When monoclinic dysprosium tungstate [C2/c] is calculated with r2SCAN, the volume per atom is 13.4 A^3/atom. When it is measured, the volume is 13.48 Å³/atom (diffraction). When monoclinic La6AsP3S2 [C2/m] is calculated with r²SCAN+rVV10, the volume per atom is 27.2 A^3/atom. When orthorhombic Sr2InSn5 [Immm] is calculated with r2SCAN, the volume per atom is 28.6 A^3/atom. We ran r2SCAN on orthorhombic LaMn6Ge6 [Immm] and found that its volume per atom is 16.6 A^3/atom.